GGA-PBEsol gives Ca5Y4Ge10 (space group No. 65) a net magnetic moment μ of 0.00 Bohr magnetons per atom.
r²SCAN predicts that GeSi6C7 (space group No. 173) has a cell volume per atom of 10.6 A^3/atom.
r²SCAN gives the (103) surface of LaYCu2O2Se2 (space group P4mm) an E_surf of 0.76 J m⁻².
As measured, Y2O3 (Ia-3) has a volume of 14.81 Å³/atom (diffraction). r²SCAN predicts that A-type Y2O3 (space group P-3m1) has a cell volume per atom of 13.6 A^3/atom.
r²SCAN gives orthorhombic yttrium tungstate (space group No. 60) a self-trapping energy EST for electrons of 0.78 eV, an electron polaron level depth (E_CBM − ε_pol) of 2.16 eV and a depth of the self-trapped electron level on W of 2.16 eV.
HSE predicts that BaMgSb (space group I4/mmm) has a calculated bandgap energy of 0.00 eV.
r2SCAN+rVV10 gives the (112) surface of Ru4Zn2SnGe (space group P4/mmm) an electron work function of 4.73 eV.
r²SCAN gives a neutral missing O atom (v_{O}) in La4Pt6O19 (space group No. 164) (O-rich) a formation energy E_f of 1.81 eV.
r²SCAN predicts that TiTa2Co2CuInSn2(001) (space group No. 44) (NM calculation) (remark: may be polar) has an E_surf of 2.19 J m⁻².
r2SCAN, harmonic predicts that TiWFe4Al2 (space group No. 123) has a min ω_opt(Γ) (r2SCAN, < 0 if imaginary) of 174 1/cm, a highest zone-centre mode frequency from r²SCAN, neglecting LO–TO splitting of 414 1/cm, a min. cell-doubling phonon freq. (r2SCAN, imaginary as negative) of 100 1/cm, a r2SCAN imaginary soft-mode frequency (most negative value, 0 if none) of 0 1/cm, a max. phonon freq. (r2SCAN) of 435 1/cm and a mode-averaged phonon frequency ω_avg from the r2SCAN meta-GGA of 274 1/cm.
r²SCAN gives Y3PuGe3 (space group No. 5) a cell volume per atom of 24.9 A^3/atom.
r2SCAN+rVV10 gives germanium diselenide(111) (space group No. 43) (remark: perhaps lowered by a distortion) an E_surf of 0.28 J m⁻².
r²SCAN gives Mg5Pt6Tl (space group No. 123) a formation energy from the elements of -0.75 eV/atom.
r²SCAN predicts that La2Ni3PdSb4 (space group Pccm) has a calculated density of 8.34 g/cc, an energy relative to competing phases of -1 meV atom⁻¹, an E_coh of 4.42 eV/atom and an electronic DOS g(EF) of 0.39 per eV per atom.
PBE0 gives ordered Ba1.5Sr1.5BeO4 (space group No. 155) a cell volume per atom of 16.1 A^3/atom.
r²SCAN predicts that Ta4C3 (space group No. 160) has a cell volume per atom of 12.3 A^3/atom.
r2SCAN+U+rVV10, for its lowest face gives MgMo3F20 (space group No. 2) a surface energy of 0.11 J m⁻² and an ionisation energy (IE) for this crystal face of 9.73 eV.
r²SCAN predicts that MgAs2(100) (space group No. 98) has an E_surf of 0.69 J m⁻².
r²SCAN gives barium metatantalate(110) (space group No. 225) an ionisation energy of 5.13 eV.
r²SCAN gives Lu2AgZn(100) (space group No. 225) an E_surf of 1.48 J m⁻².
r²SCAN gives TiCoGa4Ge(112) (space group No. 123) (NM calculation) an E_surf of 0.75 J m⁻².
r²SCAN predicts that RhPd4Ga2Al4 (space group No. 164) has a cell volume per atom of 14.9 A^3/atom.
r2SCAN+rVV10 predicts that Sr2CaCd2As2Se2 (space group R-3m) has a cell volume per atom of 26.7 A^3/atom.
G0W0 with spin-orbit coupling predicts that Lu2MgSiO6 (space group P21/c) has a calculated bandgap energy of 8.53 eV.